Compound  Symmetry  Theory  Average volume per atom [Å³/atom]  measured
ZrMoS$_4$  Cm  r2SCAN+D3(BJ)  19.9  -
GeSiCSn  P3m1  MACE-MPA-0 (machine-learned potential)  18.7  -
Na$_4$BrF$_3$  Pm$\bar{3}$m  r²SCAN  16.7  -
GeTiO3  R-3  DFT-LDA  13.1  -
cubic SrTiO3  Pm-3m  DFT-LDA  11.5  volume = 11.91 Å³/atom (diffraction)
Si2GeO6  C222  SevenNet-0 (machine-learned potential)  14.9  -
HfVSi$_4$  Amm2  r²SCAN  14.5  -
FePdSn$_4$  I422  SevenNet-0 (machine-learned potential)  20.6  -
PdNiGe2  Pmn21  GGA-PBEsol  14.5  -
Cu  Fm-3m  GGA-PBEsol  11.5  volume = 11.81 Å³/atom (diffraction)
LaYO$_3$  P2/m  SCAN  14.9  -
RbAlHf$_2$S$_4$O$_2$  Cmmm  GGA-PBE  20.9  -